Simulation summary

According to DFT (PBE), RhCoAs (space group Pnma, No. 62) (+2.4% uniaxial strain along [010]) has a cell parameter a of 5.890 Å, a b lattice parameter of 3.878 Å, a unit-cell edge length c of 6.967 Å, a D_calc of 9.882 g/cm³, a mean nearest-neighbour distance of 2.349 Å and a smallest first-neighbour distance of arsenic of 2.296 Å. Experimentally, RhCoAs (Pnma) has a = 5.918, b = 3.746, c = 7.029 Å (diffraction, on the paper's own axes).
At the PBE+U level, Na2FeC2O6 (space group R-3) shows a cell parameter a of 5.046 Å and a unit-cell edge length c of 16.69 Å.